At the DFT-HSE06 level, a (11-20) slab of CoPdGe2Si2 in #160 (film thickness 5.9 Å) shows a density of states N(E) averaged over approximately EF ± 0.2 eV of 0.335 states/eV per atom. According to HSE12, AlGaSeSTe in #9 (remark: doubtful: it includes the strain energy of another functional's geometry) has a formation energy referenced to the Cc phases of Ga2SeSTe and Al2SeSTe of 7.386 meV/atom. At the r²SCAN+D3(BJ) level, ZnRe2O8 in #164 shows an effective mass of electrons of 2.86 m0. At the DD-RSH-CAM level, a germanium dopant on an oxygen site (site 3 of 8) in Cu2Nb8O21 in #12 (1 out of 21) shows a calculated largest energy gap near the Fermi level of 1.606 eV and a calculated energy separation between the highest filled and lowest empty states of 1.606 eV. In the lab, undoped Cu2Nb8O21 (C2/m) shows a band gap of 1.65 eV (powder, UV-vis diffuse reflectance). According to vdW-DF-cx, CdZnS2 in #122 has an average volume per atom of 22.5 Å³/atom. At the vdW-DF-C09 level, a neutral Se vacancy in TeSe2 in C2 (24-atom cell) shows a calculated largest energy gap near the Fermi level of 0.481 eV and a calculated energy separation between the highest filled and lowest empty states of 0.481 eV. At the r²SCAN+SOC level, PdTe2 in P-3m1 shows a density of states N(E) averaged over approximately EF ± 0.4 eV of 0.482 states/eV per atom. According to DFT (LDA), BaSrSb2H2 in P1 (remark: doubtful: it includes the strain energy of another functional's geometry) has a formation energy referenced to the P1 phases of BaSbH and SrSbH of 0.420 meV/atom. At the DFT-r2SCAN level, a neutral vacant arsenic site (site 3 of 3) in Ga6AlAs7 in #146 (cell size N_atoms = 42) (remark: doubtful) shows a calculated largest energy gap near the Fermi level of 0.485 eV. At the DFT-r2SCAN level, a molybdenum dopant on a tantalum site in Ta3Al2C in #213 (1 out of 12) shows a calculated energy separation between the highest filled and lowest empty states of 0.000 eV. According to DFT-PBEsol, a (110)-cut slab of Fe5O8 (≈10 Å thick, O → S substitution at the outermost O sites) has a calculated bandgap energy of 0.00 eV. According to optB88-vdW, a sulfur dopant on a nitrogen site in V4CP2N in #164 (1 out of 4) has a density of states N(E) averaged over approximately EF ± 0.4 eV of 0.599 states/eV per atom. At the DFT-PBEsol level, Hg2Mo2Ni3Ir in #107 shows a density of states N(E) averaged over approximately EF ± 0.4 eV of 0.682 states/eV per atom, a shear modulus (VRH average) of 72.80 GPa, an E_Hill of 194.5 GPa, a highest zone-center phonon frequency of the computed cell of 248.6 cm-1, a formation energy referenced to the P4/mmm phases of HgMoIr2 and HgMoNi2 of 2.860 meV/atom and a Poisson's ratio (Hill) of 0.336. According to DFT-HSE06, a (110) slab of CuZnBi in #216 (film thickness 8.7 Å) has a calculated bandgap energy of 0.00 eV. According to DFT-r2SCAN, FeCo5Pt4 in #38 has an average volume per atom of 13.1 Å³/atom. According to DFT-r2SCAN, a (100) slab of Ni5Ge in #65 (film thickness 3.5 Å) has a mean nearest-neighbor separation of 2.379 angstrom, a geometric slab thickness excluding atomic radii of 1.889 angstrom and a smallest interatomic separation of 2.341 angstrom.